Computed values

PBE+D3(BJ) gives rhombohedral RbAsF$_{6}$ (R-3) (at 3 GPa) a computed minimum direct band gap of 5.161 eV. GGA-PBEsol gives hexagonal Fe$_{2}$CoNi (P-6m2) (-1% biaxial strain in the (11-20) plane) an atomic volume of 10.4 Å³/atom. In the lab, unstrained As (orthorhombic black-phosphorus type, Cmce) shows a highest zone-centre phonon of 257.9 cm⁻¹ (polarised Raman spectroscopy). PBE+D3(BJ) gives As (Cmce) (+3% uniaxial strain along [001], other dimensions held) (remark: without LO-TO splitting) a top zone-centre optical mode of 252 cm⁻¹. PET-MAD-S 1.6+D3(BJ) (machine-learned potential) predicts that Sn4S7Se (P3m1) (+2.4% biaxial strain in the (0001) plane) has an atomic volume of 23.9 Å³/atom. LDA gives rhombohedral Al$_{2}$AsSb (R3m) (+3% shear strain between [1-100] and [0001]) a computed E$_{gap}$ of 0.41 eV. GGA-PBE gives Sr2HfTiO6 (Amm2) (-3% biaxial strain in the (100) plane) a cell parameter a of 8.139 Å, a unit-cell edge length b of 5.603 Å, a unit-cell parameter c of 5.669 Å, a mass per unit volume of 6.392 g/cm^3, a mean nearest-neighbour (NN) spacing of 2.088 Å and a shortest Sr–neighbor distance in the first coordination shell of 2.698 Å. SCAN gives trigonal AuBiSe$_{2}$ (P3m1) a computed E$_{gap}$ of 0.00 eV. r²SCAN predicts that L10 TiGa (P4/mmm) has an atomic volume of 15.5 Å³/atom. PBE+D3(BJ) gives hexagonal ReSSe (P6$_{3}$mc) a bulk modulus B of 55 GPa. PBE+D3 predicts that tetragonal Hg$_{4}$ZnSe$_{5}$ (I-4m2) has an atomic volume of 28.7 Å³/atom. GGA-PBE gives rhombohedral SnSi$_{7}$C$_{8}$ (R3m) (+3% biaxial strain in the (0001) plane) an atomic volume of 11.8 Å³/atom. GGA-PBE predicts that tetragonal BaNi2As2 (I4/mmm) (at 3 GPa) has an atomic volume of 19.6 Å³/atom. vdW-DF-C09 predicts that trigonal Hf$_{3}$ZrS$_{3}$Se$_{5}$ (P3m1) has an atomic volume of 23.5 Å³/atom. EAM (force field) predicts that Co3Pt2Ni3 (P-4m2) has a VRH shear modulus G of 60.56 GPa, a Young's modulus (Voigt–Reuss–Hill average) of 165.0 GPa, a single-crystal elastic constant C11 of 242.3 GPa, a single-crystal elastic constant C12 of 179.2 GPa, a single-crystal elastic constant C13 of 179.1 GPa and a single-crystal elastic constant C33 of 241.9 GPa. LDA (VWN) predicts that In2Ga2SbP3 (Cmm2) (+1.8% shear strain between [100] and [010]) has a computed E$_{gap}$ of 0.00 eV. r²SCAN gives Au2O (Pn-3m) a bulk modulus B of 115 GPa. rev-vdW-DF2 gives tetragonal PbMn$_{2}$GeO$_{6}$ (P4mm) an enthalpy of formation of -1.52 eV/atom. EAM (force field) gives tetragonal Ni$_{5}$Au$_{3}$ (I4/mmm) (-2% biaxial strain in the (110) plane) an E$_{strained}$ − E$_{unstrained}$ of 4.642 meV atom⁻¹ and an average in-plane stress (tensile positive) of -2.988 GPa. PBE+D3(BJ) gives hexagonal WSSe (P-6m2) (P-6m2 order with 35% unlike pairs) a total energy with respect to the P-6m2 configuration with 30% unlike-atom pairs of -1.282 meV atom⁻¹. Measurements on TiMnO3 (R-3) find an ordered moment of 4.55 μB (powder, for Mn, 4.2 K, neutron diffraction). GGA-PBE gives pyrophanite (TiMnO$_{3}$) (remark: not the ground state; doubtful) a maximum local spin moment of 4.355 μ_B. PET-OMAD-S+D3(BJ) (machine-learned potential) gives trigonal InGaN$_{2}$ (P3m1) an atomic volume of 13.2 Å³/atom. HSE06@PBE predicts that rhombohedral perovskite CsGeCl$_{3}$ has a computed minimum direct band gap of 2.779 eV. GGA-PBEsol predicts that rhombohedral Li$_{2}$NbTaO$_{6}$ (R3) has an enthalpy of formation of -2.70 eV/atom. PBE0@PBE predicts that a two-dimensional crystal of aluminum chloride (biaxial strain ε<sub>∥</sub> = -1%) has a computed E$_{gap}$ of 7.86 eV. Experimentally, unstrained BaSnS2 (monoclinic, P21/c) has a band gap of 2.4 eV. r²SCAN gives monoclinic BaSnS$_{2}$ (P2$_{1}$/c) (-1% uniaxial strain along [010]) a computed E$_{gap}$ of 2.05 eV. BLYP gives MgZnO2 (Cm) (+3% uniaxial strain along [010]) an average electron effective mass of 0.27 m_0. When unstrained SiC (F-43m) is measured, the volume is 10.35 Å³/atom (diffraction). PET-OMAD-S (machine-learned potential) gives beta-SiC (-1.5% uniaxial strain along [001]) an atomic volume of 10.3 Å³/atom. GGA-PBE gives Li2PbSn (P4/mmm) (+1.5% uniaxial strain along [110]) a mean ε$_{trans}$ of -0.330 %. PET-MAD-S 1.6 (machine-learned potential) predicts that a two-dimensional (2D) nanosheet of PbBi$_{2}$Te$_{4}$ has a lowest optical phonon frequency at Γ (imaginary shown as negative) of 25.69 cm⁻¹. GGA-PBEsol predicts that tetragonal InAlSb$_{2}$ (P-4m2) has a structural energy difference relative to the Cm form of -7.36 meV atom⁻¹. GGA-PBE predicts that FePdGeSi (P21) has an atomic volume of 13.4 Å³/atom. GGA-PBEsol predicts that monoclinic Y$_{3}$Sc$_{2}$InN$_{6}$ (P2/m) (+1.5% uniaxial strain along [100]) has an atomic volume of 13.1 Å³/atom.